DFT results

Calculations on NiN4H6O4 (No. 12) with r²SCAN (remark: doubtful) yield a directionally averaged hole effective mass (harmonic mean) of 6.700 m₀.
Calculations on As4SO7 (P-1) (at 6 GPa) with SOGGA (remark: doubtful) yield a directionally averaged hole effective mass (harmonic mean) of 1.142 m₀.
With PBEsol, we obtain for Ca2TiO3F2 (No. 129) a directionally averaged hole effective mass (harmonic mean) of 1.408 m₀.
With rev-vdW-DF2, we obtain for GaCl3 (gallium trichloride) (No. 14) (at 8 GPa) a directionally averaged hole effective mass (harmonic mean) of 1.286 m₀.
With HSE06, we obtain for magnesium tin oxide (Mg6SnO8) (No. 225) (+1.5% biaxial strain in the (001) plane, other dimensions held) (remark: doubtful) a directionally averaged hole effective mass (harmonic mean) of 1.561 m₀.
With r2SCAN+rVV10, we obtain for ordered GeSe0.5Te0.5 (No. 31) a directionally averaged hole effective mass (harmonic mean) of 0.213 m₀.
Calculations on C18H10Cl2O2S2 (No. 2) (-3.6% uniaxial strain along [100], other dimensions held) with rVV10 (remark: doubtful) yield a directionally averaged hole effective mass (harmonic mean) of 6.271 m₀.
Calculations on Mg4HgPbSe4Te2 (No. 8) (+3% biaxial strain in the (010) plane) with rSCAN yield a directionally averaged hole effective mass (harmonic mean) of 0.827 m₀.
With r²SCAN, we obtain for ordered Na0.8K0.2I (No. 166) a directionally averaged hole effective mass (harmonic mean) of 0.972 m₀.
With PBEsol, we obtain for indium gallium phosphide (InGa6P7) (No. 119) (+1% biaxial strain in the (110) plane) a directionally averaged hole effective mass (harmonic mean) of 0.206 m₀, a strain energy per atom of 1.547 meV atom⁻¹ and a direction-averaged in-plane stress σip (positive for tension) of 1.276 GPa.
With PBEsol, we obtain for InGa4P4Sb (No. 8) a directionally averaged hole effective mass (harmonic mean) of 0.145 m₀.
When CuGaTe2 (I-42d) is measured, the hole mass is 0.65 m_e (powder, doped, 300 K, density-of-states mass from measured Seebeck and Hall data). With GLLB-SC, we obtain for chalcopyrite CuGaTe2 (I-42d) (+3% uniaxial strain along [100]) a directionally averaged hole effective mass (harmonic mean) of 0.150 m₀.
When unstrained TiO2 (anatase, I41/amd) is measured, the hole mass is 0.8 m_e (298 K). With GFN1-xTB (tight binding), we obtain for brookite (titanium dioxide) (+2.25% shear strain between [010] and [001]) a directionally averaged hole effective mass (harmonic mean) of 3.183 m₀, a strain energy per atom of 0.918 meV atom⁻¹ and a shearing stress of 1.377 GPa.
With r²SCAN, we obtain for CaSnSeO6 (P312) a directionally averaged hole effective mass (harmonic mean) of 3.929 m₀, a shear modulus (VRH average) of 58.00 GPa, a Young's modulus (Voigt–Reuss–Hill average) of 148.8 GPa, a single-crystal elastic constant C11 of 268.1 GPa and a single-crystal elastic constant C12 of 125.4 GPa.
With r2SCAN+D3(BJ), we obtain for As8SeS5Te6 (No. 6) a directionally averaged hole effective mass (harmonic mean) of 0.439 m₀.
With LDA, we obtain for Ca4Mg2As2BiSb (Cm) (-0.5% uniaxial strain along [001]) a directionally averaged hole effective mass (harmonic mean) of 0.365 m₀.
Calculations on Sc2Ti2O7 (Fd-3m) with r²SCAN (remark: doubtful) yield a directionally averaged hole effective mass (harmonic mean) of 1.066 m₀.
Calculations on C6H22Br4N2Sn (No. 2) with r²SCAN yield a directionally averaged hole effective mass (harmonic mean) of 2.924 m₀.
With HSE06, we obtain for cubic perovskite STO (+4.5% shear strain between [001] and [110]) (remark: doubtful: two programs disagree under PBEsol) a directionally averaged hole effective mass (harmonic mean) of 1.123 m₀.
With PBEsol, we obtain for Sr2P2O2Se3 (No. 12) a directionally averaged hole effective mass (harmonic mean) of 0.246 m₀.
With rVV10, we obtain for CS14 (No. 166) (+3% biaxial strain in the (0001) plane) a directionally averaged hole effective mass (harmonic mean) of 2.682 m₀, a strain energy per atom of 3.055 meV atom⁻¹ and a direction-averaged in-plane stress σip (positive for tension) of 0.596 GPa.
With PBEsol, we obtain for gadolinium yttrium scandium oxide (GdY3Sc4O12) (No. 6) a directionally averaged hole effective mass (harmonic mean) of 0.976 m₀ and a highest spin moment of any atom of 6.847 μ_B.
With LDA, we obtain for C3H3ClN2O3 (No. 11) (remark: doubtful) a directionally averaged hole effective mass (harmonic mean) of 3.505 m₀.
Experimentally, PbS (halite, Fm-3m) has a hole mass of 0.1 m_e (density-of-states). With LDA, we obtain for PbS (Cmcm) a directionally averaged hole effective mass (harmonic mean) of 0.159 m₀.
Calculations on C6H6F8O6 (No. 15) (at 3 GPa) with rVV10 yield a directionally averaged hole effective mass (harmonic mean) of 2.187 m₀.
With PBEsol, we obtain for K2SrTa2O7 (I4/mmm) a directionally averaged hole effective mass (harmonic mean) of 1.832 m₀.
With PBEsol, we obtain for lithium zirconium sulfide (Li4ZrS4) (No. 121) a directionally averaged hole effective mass (harmonic mean) of 1.522 m₀ and a median energy of optical excitations of 5.724 eV.
With LDA, we obtain for tungsten aluminum oxide (WAlO4) (No. 12) (+3% biaxial strain in the (100) plane, other dimensions held) (remark: doubtful) a directionally averaged hole effective mass (harmonic mean) of 6.038 m₀.
Calculations on HfSn2S5Se (No. 8) with r2SCAN+rVV10 (remark: doubtful) yield a directionally averaged hole effective mass (harmonic mean) of 0.469 m₀.
Calculations on PbBr4 (lead tetrabromide) (No. 15) (at 8 GPa) with r²SCAN yield a directionally averaged hole effective mass (harmonic mean) of 0.453 m₀.
With PBEsol, we obtain for Ba2P2O7 (barium diphosphate) (No. 12) a directionally averaged hole effective mass (harmonic mean) of 2.761 m₀.
Calculations on BaCu2O2 (I41/amd) (+1% uniaxial strain along [100]) with r²SCAN yield a directionally averaged hole effective mass (harmonic mean) of 0.957 m₀, a strain energy per atom of 0.294 meV atom⁻¹ and a uniaxial tensile stress (negative in compression) of 0.740 GPa.